| Formula | Space group | Case | Theory | Remark | Result | expt. |
|---|---|---|---|---|---|---|
| RhNiAs | P4mm, no. 99 | - | r²SCAN | the magnetic order is undecided | magnetic moment per atom 0.1 Bohr magnetons per atom | - |
| Ta2NiBa3O9 | P-3m1, no. 164 | - | r²SCAN | - | ΔE_f -3.1 eV per atom | - |
| RuB4 | Pmmn, no. 59 | (100) facet | r²SCAN+rVV10 | - | surface energy γ 2.5 J m⁻² | - |
| Nb2Hf2C3 | C2/m, no. 12 | - | r²SCAN | - | ΔE_f -0.9 eV per atom | - |
| ZrHf5N6 | C2/m, no. 12 | (111) facet | RPA, on RPBE's structures | - | E_ads^RPA(CO) -1.89 eV | - |
| warwickite MgGaO4B | - | - | G0W0 from r²SCAN | - | theoretical E_g^G₀W₀ 6.60 eV | - |
| AgDy2O4 | Cmce, no. 64 | - | r²SCAN+rVV10 | - | volume 13 Å3/atom | - |
| Ta2LaGe2 | I4/mmm, no. 139 | face: (0 0 1) | r²SCAN+rVV10 | - | surface energy of the most stable (001) termination 0.94 J m⁻² | - |
| Sc2Ba2O5 | Pbam, no. 55 | - | r²SCAN | - | ρ_calc 5.24 g/cc; energy relative to the most stable decomposition products 18 meV/atom; atomisation energy per atom 6.34 eV per atom | - |
| TmRhAl | Pnma | neutral Al vacancy | r²SCAN | 4f moments left out | change in net magnetic moment per vacancy 0.00 μB | - |
| MgAg6S4 | P42/nmc, no. 137 | - | HSE | - | theoretical direct band gap 1.45 eV | - |
| Lu3SbSe2 | P-3m1, no. 164 | - | r²SCAN+rVV10 | - | ΔE_f -1.6 eV per atom | - |
| CrB-type VB | - | - | RPA on RPBE's orbitals, for r²SCAN's lowest face | - | RPA surface energy 3.63 J m⁻² | - |
| ZnO | F-43m | temperature: 300 | self-consistent phonons (a learned potential corrected by r²SCAN, on DFT's structure as the potential relaxed it when warm) | - | SCPH lowest static phonon frequency of the superlattice at 300 K with an interatomic potential corrected to the r2SCAN level 47 cm⁻¹; static ω of the softest cell-doubling phonon (T = 300 K, SCPH, r²SCAN-corrected ML potential) 81 cm⁻¹; lowest static optical phonon frequency at Γ (SCPH, r²SCAN-corrected potential, 300 K) 373 cm⁻¹; static frequency of the lowest zone-center optical phonon, if polar, at 300 K (SCPH, r2SCAN-corrected potential) 373 cm⁻¹; anharmonicity measure σ including zero-point motion at 300 K from SCPH with an r2SCAN-corrected potential 0.25; SCPH volume V at T = 300 K with an interatomic potential corrected to the r2SCAN level 11.89 Å3/atom | ZnO (P63mc): volume 11.90 Å³/atom (293 K, diffraction) |
| C6H5N3 | Pna21 | (110) surface | r²SCAN | - | surface energy γ 0.1 J m⁻² | - |
| Al15Cu16BiSe16S16 | C2, no. 5 | (021) facet | r²SCAN | - | surface energy γ 0.5 J m⁻² | - |
| BiY2O | P4/nmm, no. 129 | - | r²SCAN+rVV10 | - | magnetic moment per atom 0.0 Bohr magnetons per atom | - |
| NiZr2Ge2 | C2/m, no. 12 | - | r²SCAN | - | ΔE_f -0.8 eV per atom | - |
| CuCrO4 | Cmcm | - | HSE | - | theoretical E_g 3.1 eV | - |
| wurtzite GaN | P63mc | interstitial Zn | the study of a defect (r²SCAN, against HSE06's band edges) | - | mid-gap defect formation energy in the most favourable chemical-potential limit 4.36 eV; midgap interstitial formation energy E_form relative to the elemental phase 4.36 eV | - |
| CaGdThP3O12 | P1, no. 1 | - | an estimate of Ce³⁺'s light (r²SCAN+U ΔSCF and a learned potential's force constants, scaled to measurement) | - | predicted energy of the 5d–4f luminescence of Ce³⁺ 3.69 eV | - |
| MgLa4 | I4/mmm, no. 139 | - | optB86b-vdW | - | ρ_calc 5.81 g/cc; energy relative to the most stable decomposition products 16 meV/atom; density of states at the Fermi level 1.51 per eV per atom | - |
| BaAg8Cd3Zn12Ga8S32 | P1 | - | r²SCANh | - | magnetic moment per atom 0.0 Bohr magnetons per atom | - |
| ilmenite-type MgGeO3 | R-3, no. 148 | - | r²SCAN+rVV10 | - | ρ_calc 5.00 g/cc; energy relative to the most stable decomposition products 0 meV/atom; atomisation energy per atom 5.29 eV per atom | density 4.97 g/cm³ (ilmenite) |